formula; space group; functional; mean atomic volume [Å^3/atom]; observed
BaZnOS; Cmcm; LAK; 20; volume = 19.47 Å³/atom (240 K, diffraction)